DFT results

Q: What does r2SCAN+rVV10 give for CsPt3In4Ga [P6/mmm]?
A: The net spin moment is 0.0 Bohr magnetons per atom.

Task: estimate the r²SCAN result for the (103) face of Hg5Ga2Se8 [P-4].
Answer: surface energy γ 0.3 J/m^2

Task: estimate the r2SCAN+rVV10 result for CsCuZn12Al2 [P-62m].
Answer: B_0 58 GPa

Q: What does HSE give for SrSnTe2 [P-3m1]?
A: The theoretical band-gap energy is 1.0 eV.

Q: What does r2SCAN+rVV10, from the optical spectrum give for Tl13Sb5O2 [P-1] (wavelength: 633, thickness: 10)?
A: The Drude plasma energy ħω_p is 1.44 eV.

Q: What does the study of a defect in DD-RSH-CAM (in r2SCAN's lattice) give for interstitial H in HfTiO4 [P-1]?
A: The DD-RSH-CAM formation energy of H_i⁺ at the VBM referenced to H2 gas is -3.11 eV.

Q: What does r2SCAN+rVV10 give for CaZn2As2 [P-3m1]?
A: The atomic volume is 21 Å^3/atom.
Experimentally, it has a volume of 21.03 Å³/atom (diffraction).

Q: What does r²SCAN give for Ni6Ag3Zn2In13 [P3m1]?
A: The B_0 is 88 GPa.

Task: estimate the r2SCAN+rVV10 result for Rb4Lu2MgHfO8 [Pmma].
Answer: theoretical band-gap energy 4.0 eV

Task: estimate the HSE result for Hg2ScIn3Sn2S12 [C2/m].
Answer: theoretical band-gap energy 1.9 eV

Task: estimate the r²SCAN result for Mn3Pt5 [Cmmm].
Answer: largest site-resolved magnetic moment 4.04 μB, μ_0M_s 0.42 T, magnitude of the spin polarization at the Fermi level 18 % and min(E_non-FM) − E_FM -132 meV per magnetic atom

Q: What does r2SCAN+rVV10 give for the (101) face of Sr2HgBi [P4/mmm]?
A: The surface energy γ is 0.7 J/m^2.

Task: estimate the r²SCAN result for Mg4TiN4 [Cmcm].
Answer: net spin moment 0.0 Bohr magnetons per atom

Task: estimate the r2SCAN+rVV10 result for PtSn2Se2 [Pca2_1].
Answer: density 7.85 g/cc, energy above the lowest-energy combination of other phases 62 meV/atom and E_coh 4.21 eV/atom

Q: What does r2SCAN+U give for Ni15O16 [I4/mmm]?
A: The B_0 is 199 GPa.

Q: What does r²SCAN give for ZnGa2TeS3 [P1]?
A: The atomic volume is 24 Å^3/atom.

Q: What does r²SCAN give for the (001) surface of Ti4Ge3Sb5 [P-42m]?
A: The surface energy γ is 0.9 J/m^2.

Task: estimate the LDA result for Li2Au3 [P4/m].
Answer: density 13.52 g/cc, energy above the lowest-energy combination of other phases 7 meV/atom and DOS at E_F 0.22 per eV per atom

Q: What does r²SCAN give for the (010) face of La2TiVO6 [P2_1/c]?
A: The work function is 2.9 eV.

Task: estimate the r2SCAN+rVV10 result for Cs4AuI3 [P4/mmm].
Answer: effective mass of electrons 0.40 m_0

Task: estimate the r²SCAN result for Co7OsPt24 [Pm-3m] (remark: the magnetic order is undecided).
Answer: largest site-resolved magnetic moment 2.36 μB, μ_0M_s 0.41 T, magnitude of the spin polarization at the Fermi level 0.00 % and min(E_non-FM) − E_FM -7 meV per magnetic atom

Task: estimate the GGA-PBEsol result for the (010) face of CsRbPdGe2 [P-1].
Answer: work function 1.6 eV

Task: estimate the derived from HSE06 and from a hydrogen-like model (on r2SCAN+rVV10's band mass) result for Na_Cd in Cd2ZnTe2Se [Cmc2_1].
Answer: ΔE between dopant acceptor level E_A and nearest band edge 0.06 eV

Task: estimate the r²SCAN result for neutral V_Bi in thallium bismuth sulfide (TlBiS2) [P6_3/mmc].
Answer: change in net magnetic moment per vacancy 0.00 μB